First-principles data

Q: What does r2SCAN give for Tb2Al (Pnma)?
A: The bulk modulus is 56 GPa.

Task: estimate the HSE06+D3 result for tetragonal BiBaO2I (I41/amd).
Answer: volume 23.9 Å³ per atom
Experimentally, BiBaO2I (Cmcm) has a volume of 24.69 Å³/atom (diffraction).

Q: What does r2SCAN+U, with HSE06's ε∞ give for Ti2O3 (Pbca)?
A: The static permittivity is 19.0.
In the lab, Ti2O3 (corundum, R-3c) shows a static permittivity of 45 (approximate).

Task: estimate the HSE06 result for cubic K2Cd2S3O12.
Answer: calculated band gap 5.85 eV

Task: estimate the HSE06 result for cubic trihafnium tetranitride.
Answer: calculated least direct gap 1.95 eV and calculated band gap with spin-orbit coupling 1.83 eV
Experimentally, it has a band gap of 2.05 eV (soft X-ray absorption and emission spectroscopy) and a band gap of 1.8 eV (at an unstated temperature, by x-ray absorption and emission).

Task: estimate the r2SCAN result for the (001) surface plane of tetragonal GaGe6As (I-42m).
Answer: surface energy 0.85 J/m²

Q: What does HSE06 with spin-orbit coupling where it matters, at 300 K give for In2Se3 (Cm) (carriers: both)?
A: The density-of-states mass of the electrons in HSE06 is 1.14 mₑ and the density-of-states mass of the holes in HSE06 is 2.48 mₑ.

Q: What does r2SCAN+rVV10 give for tetragonal NdTeSe (P4/nmm) (remark: 4f levels left out)?
A: The calculated band gap is 0.00 eV.

Task: estimate the r2SCAN result for rhombohedral SiO2 (silicon(IV) oxide) (R32).
Answer: largest coupling of a longitudinal thickness vibration 0.0 %, largest longitudinal piezoelectric strain coefficient 0.9 pC/N, largest longitudinal piezoelectric stress coefficient 0.03 C/m², largest transverse coefficient e31,f of a clamped film 0.05 C/m², largest longitudinal piezoelectric voltage coefficient 29.2 mV m/N and largest harvesting figure e31,f²/ε 0.1 GPa

Q: What does DD-RSH-CAM with spin-orbit coupling give for tetragonal MgGa2O4 (magnesium gallium oxide) (P4122)?
A: The calculated excess of the least direct gap over the band gap by DD-RSH-CAM is 0.12 eV.

Q: What does r2SCAN give for orthorhombic NbScB4 (Immm)?
A: The shear modulus is 248 GPa and the Young's modulus is 559 GPa.

Q: What does r2SCAN give for fcc elemental cadmium (without spin polarization)?
A: The volume is 21.7 Å³ per atom.
As measured, Cd (P63/mmc) has a volume of 21.59 Å³/atom (diffraction).

Q: What does r2SCAN give for the (321) surface plane of tetragonal MoAl2N4 (I-42d) (remark: may be polar)?
A: The surface energy is 2.14 J/m².

Q: What does HSE06, on the structure from r2SCAN+U give for triclinic TaCu2Gd2LaSrO10 (P-1)?
A: The electronic permittivity is 4.62.

Q: What does r2SCAN give for sulvanite Cu3VS4 (P-43m)?
A: The density is 3.95 g/cm³, the energy above competing phases is -122 meV/atom and the cohesive energy is 4.24 eV/atom.
In experiments on Cu3VS4 (P-43m), the density is 3.86 g/cm³ (sulvanite).

Q: What does HSE06 give for trigonal HgMg2Te3 (P3m1) (carriers: both)?
A: The electron mass in HSE06, in the lightest direction is 0.10 mₑ, the electron mass in HSE06, in the heaviest direction is 0.20 mₑ, the density-of-states mass of the electrons in HSE06 is 0.12 mₑ, the assured density-of-states mass of the electrons in HSE06 is 0.12 mₑ, the complexity factor of the electrons in HSE06 is 1 and the assured complexity factor of the electrons in HSE06 is 1.